formula; space group; case; experiment; method; mean atomic volume [Å3/atom]
Sr3CoBi2O9; P-3m1; -; -; DFT-r2SCAN; 14
LiNi₂As₂; I4/mmm, #139; -; -; AM05; 15
ordered Hf₀.₅Zr₀.₅Co₂; P3̄m1, #164; -; -; DFT-PBEsol; 13
BaMg2Ag4; I4/mmm; -; -; DFT-r2SCAN; 22
LaAg₂AlPb; I4₁/amd, #141; -; -; PET-MAD-S 1.6 (machine-learned potential); 23
CuO; P4₂/mmc, #131; -; CuO (C2/c): volume 9.85 Å³/atom (diffraction); DFT-PBEsol; 11
SrMg₂Pt; Cmcm, #63; -; -; BEEF-vdW; 25
TlLi₂BiCl₆; R3̄, #148; at 0.5 GPa; -; SevenNet-0 (machine-learned potential); 29
Ba₂Cu₂BiAs; P6̄m2, #187; -; -; DFT-r2SCAN; 28
K₄NiO₄; C2/m, #12; spins alternating (010) planes; -; DFT-PBEsol; 17
Sc₂TiCu; P4/mmm, #123; -1% uniaxial strain along [001]; -; PET-MAD-S 1.6 (machine-learned potential); 19
Mg₆RuS₆O₂; I4/mmm, #139; -; -; DFT-r2SCAN; 17
Zr₂Sn; I4/mmm, #139; -; -; PET-MAD-S 1.6 (machine-learned potential); 23
C2H6O6; P21/c; -; volume 8.73 Å³/atom (100 K, diffraction); r2SCAN+D3(BJ); 8
Ga₂AlP₃; Cm, #8; at 3 GPa; -; WC; 20
BaAu₂; Cmmm, #65; -; BaAu2 (P6/mmm): volume 27.44 Å³/atom (diffraction); r2SCAN+SOC; 28